Calculated properties

crystal, symmetry, system, method, atomic volume [Å3/atom], expt.
orthorhombic Mg2Cd3ZnTe6, C222, -, PET-OMAD-S (machine-learned potential), 32.8, -
tetragonal Hf3Ni, P4/mmm, -, DFT-r2SCAN, 18.8, -
Mg3Zn2Se5, I-4m2, -, DFT (LDA), 24.2, -
cubic NiAlSb, F-43m, -, DFT (LDA), 16.6, -
orthorhombic LaCeIr2Ga6, Amm2, -, DFT (LDA), 18.7, -
hexagonal Ti2RhPtAl2, P-6m2, -, SevenNet-l3i5 (machine-learned potential), 15.4, -
tetragonal barium molybdate, -, -, MS-PBEl, 17.4, "volume 16.67 Å³/atom (298 K, diffraction)"
monoclinic SnSi4O9, C2, -, MACE-MPA-0 (machine-learned potential), 11.5, -
orthorhombic LaAlTa2O8, Imm2, -, MS1, 13.2, -
tetragonal In2PBi, I-42d, -, WC, 31.5, -
rock-salt barium telluride, Fm-3m, -, DFT-r2SCAN, 44.0, volume 42.62 Å³/atom (diffraction)
rutile tin dioxide, P42/mnm, -, PET-OMAD-S+D3(BJ) (machine-learned potential), 12.0, volume 11.91 Å³/atom (diffraction)
TiRhCoZn, F-43m, at 20 GPa, DFT-PBEsol, 11.8, -
tetragonal Ba2Zn2BiSbF2, P4mm, -, DFT-PBEsol, 23.7, -
W4PdSi5, P4/mmm, -, PET-MAD-S 1.6 (machine-learned potential), 14.0, -
cubic Zn6TiO8, Fm-3m, -, r2SCAN+D3(BJ), 10.2, -